HSE06 run on SrPbMg2O2S2 (P3m1) finished: calculated minimum direct energy gap = 4.045 eV
TM run on ordered NaGa0.5Al0.5O2 (I-4) finished: calculated minimum direct energy gap = 3.583 eV
HSE06 run on Sc2InGaN4 (Amm2), -2.4% uniaxial strain along [100] finished: calculated minimum direct energy gap = 3.056 eV
evGW@r²SCAN run on ordered Ba0.5Sr1.5MgSb2 (Cm) finished: calculated minimum direct energy gap = 1.929 eV
LDA run on Zn2Ga2O5 (R3m), +1.5% biaxial strain in the (10-10) plane finished: calculated minimum direct energy gap = 0.991 eV
GW (G0W0@r²SCAN) run on SnSi3 (P3m1), -2% uniaxial strain along [0001] (remark: doubtful) finished: calculated minimum direct energy gap = 0.621 eV
r²SCAN+D3(BJ) run on Mo3SSe4Te (Cm), -2.4% biaxial strain in the (100) plane finished: calculated minimum direct energy gap = 1.420 eV
HISS run on LiHgBiF6 (P3), +0.5% uniaxial strain along [0001] finished: calculated minimum direct energy gap = 6.304 eV
LDA run on SAt (P-1) (remark: doubtful: it relaxed to a cell whose proportions differ from the given one's by over 8%) finished: calculated minimum direct energy gap = 0.866 eV
WC run on NaSrTeI (R3m), on the lattice of NaCaTeI finished: calculated minimum direct energy gap = 2.575 eV
r²SCAN0 run on gallium monosulfide (R3m), +1.5% biaxial strain in the (0001) plane finished: calculated minimum direct energy gap = 3.299 eV [observed: unstrained GaS (P63/mmc): smallest direct gap = 2.8 eV (298 K, approximate one-photon absorption edge)]
PBEsol run on InAl4As3Bi2 (Imm2) (remark: doubtful: the gap is so narrow that the bands may be crossed or inverted) finished: calculated minimum direct energy gap = 0.092 eV
r2SCAN run on ordered Cd0.6Hg0.4S0.2Te0.8 (R3m) finished: calculated minimum direct energy gap = 0.201 eV
vdW-DF-cx run on Pb3Sn2SeTe4 (I4mm), at 1.5 GPa finished: calculated minimum direct energy gap = 0.154 eV
HSE06 run on Al7P2AsSb4 (R3m), on the lattice of Ga7P2AsSb4 finished: calculated minimum direct energy gap = 1.088 eV
HSE06 run on LaLuNb2O8 (Cm), -1% biaxial strain in the (001) plane finished: calculated minimum direct energy gap = 4.585 eV
PBEsol+D3(BJ) run on K4BeP2 (R-3m) finished: calculated minimum direct energy gap = 1.425 eV
HSE06 run on HfSn2C3 (P3m1) finished: calculated minimum direct energy gap = 2.286 eV, hole eff. mass (directional harmonic avg.) = 0.474 m0
HSE06 run on NaMg4PAs2 (P4/mmm) finished: calculated minimum direct energy gap = 1.734 eV
HISS run on Al5C3N (P6_3mc), +1% uniaxial strain along [11-20], other dimensions held finished: calculated minimum direct energy gap = 2.904 eV
PBEsol run on ordered Cu2ZnSiSe2.5S1.5 (P1) finished: calculated minimum direct energy gap = 0.834 eV
HSE06 run on ZnBi2TiO6 (R3) finished: calculated minimum direct energy gap = 4.163 eV
SCAN run on half-Heusler NbIrSn finished: calculated minimum direct energy gap = 1.423 eV
HISS run on ordered Sb2Se2Te0.5S0.5 (P2/m), -1.5% biaxial strain in the (001) plane, other dimensions held finished: calculated minimum direct energy gap = 0.448 eV
HSE06+D3(BJ) run on gamma-indium(II) selenide (R3m), -1.6% uniaxial strain along [11-20] finished: calculated minimum direct energy gap = 1.268 eV [observed: unstrained InSe (rhombohedral, R3m): smallest direct gap = 1.35 eV]
optB86b-vdW run on MgCa2S3 (Immm) finished: calculated minimum direct energy gap = 3.195 eV
HSE06 run on tetragonal scheelite BiVO4 (I41/a), +2% biaxial strain in the (001) plane finished: calculated minimum direct energy gap = 3.407 eV
HSE06 run on Si2CN4 (Aea2), +1.5% shear strain between [001] and [100] finished: calculated minimum direct energy gap = 5.824 eV
HSE06 run on InAl3P2SbAs (Amm2) finished: calculated minimum direct energy gap = 0.830 eV
HSE06 run on magnesium orthogermanate (P-3m1), on the lattice of Mg2SiO4 finished: calculated minimum direct energy gap = 5.804 eV [observed: Mg2GeO4 (spinel, Fd-3m): optical gap = 5.1 eV (film, spectroscopic ellipsometry)]
SOGGA11-X run on Cd3HgSTe3 (P3m1), -1.5% uniaxial strain along [11-20], other dimensions held finished: calculated minimum direct energy gap = 2.095 eV, E_strained − E_unstrained = 1.966 meV per atom, uniaxial stress (tension positive) = -1.059 GPa
HSEsol run on GaAl3N4 (P3m1) finished: calculated minimum direct energy gap = 4.672 eV [observed: GaAl3N4 (alloy, P63mc): band gap = 5.2 eV (film, doped, 295 K, photoluminescence)]